Q: What does PBE+D3(BJ) give for hexagonal TaWAs2Cl2 (P-6m2)?
A: The minimum optical phonon frequency ω_min at the Γ point (imaginary modes negative) is 23.97 cm^-1.

Q: What does AM05 give for FeZn13 (C2/m) (+0.5% biaxial strain in the (001) plane)?
A: The D(E) averaged from about 0.4 eV below to about 0.4 eV above EF is 0.280 states/eV per atom.

Task: estimate the GGA-PBE result for monoclinic ZrGeSi2O8 (P2/m) (-2% biaxial strain in the (100) plane).
Answer: d_max from Si to its first coordination shell 1.831 Å and lattice strain perpendicular to the (100) planes 2.148 %

Q: What does HSE give for orthorhombic SnHfSe4 (Cmmm)?
A: The theoretical bandgap is 0.00 eV.

As measured, Lu2Si2O7 (C2/m) has a volume of 12.51 Å³/atom (293 K, diffraction).
Q: What does MACE-MPA-0 (machine-learned potential) give for β-Lu2Si2O7?
A: The V/N is 12.7 Å³ per atom.

Q: What does GGA-PBE give for trigonal Y3GaN4 (P3m1) (at 8 GPa)?
A: The cell length a is 3.814 Å, the c lattice constant is 9.724 Å, the density is 5.319 g/cm3, the avg. NN distance rNN is 2.164 Å, the shortest Ga–X distance (X in the first shell) is 2.011 Å and the d_max from Ga to its first coordination shell is 2.011 Å.

Task: estimate the GGA-PBEsol result for GeSiC2 (P3m1) (on the lattice of SnSiC2) (remark: without LO-TO splitting).
Answer: highest Γ-point phonon frequency 708 cm^-1

Task: estimate the GFN1-xTB (tight binding) result for GeC (Cm).
Answer: V/N 14.3 Å³ per atom

Q: What does GGA-PBEsol give for orthorhombic ZnTe2O5 (Pbcn)?
A: The transverse sound velocity vt of the polycrystalline aggregate is 2.333 km/s and the Debye characteristic temperature from elastic data is 318.4 K.

Measurements on MgO (Fm-3m) at ambient pressure find a volume of 9.34 Å³/atom (300 K, diffraction).
Task: estimate the r²SCAN result for B1 MgO (at 4.5 GPa).
Answer: V/N 9.0 Å³ per atom

Q: What does GGA-PBEsol give for trigonal In2Ga3AlP6 (P3m1) (on the lattice of In2Ga3AlAs6)?
A: The bulk modulus K is 44 GPa.

Q: What does PET-OMat-S+D3(BJ) (machine-learned potential) give for trigonal W2MoS4Se2 (P3m1) (-2% uniaxial strain along [0001])?
A: The V/N is 18.0 Å³ per atom.

Task: estimate the PBE+U result for orthorhombic Ba4AuCrO6 (Cmcm).
Answer: heat of formation -2.42 eV/atom

Q: What does AM05 give for tetragonal CoNiSnSi (P4mm) (-0.5% biaxial strain in the (001) plane) (remark: doubtful)?
A: The D(E) averaged from about 0.2 eV below to about 0.2 eV above EF is 0.553 states/eV per atom.

Q: What does GFN1-xTB (tight binding) give for monoclinic ordered In0.5Ga1.5O3 (Cm) (+2.4% uniaxial strain along [001])?
A: The strain energy is 3.386 meV per atom and the uniaxial stress (tension positive) is 3.793 GPa.

As measured, Sn3N4 (γ, spinel, Fd-3m) has a shear modulus of 64 GPa (nanoindentation).
Task: estimate the PET-OMAD-S (machine-learned potential) result for trigonal Sn3N4 (P31c).
Answer: GH 45.53 GPa, VRH-averaged elastic modulus E 122.1 GPa, C11 185.8 GPa, C12 98.47 GPa, C13 96.42 GPa and C33 200.7 GPa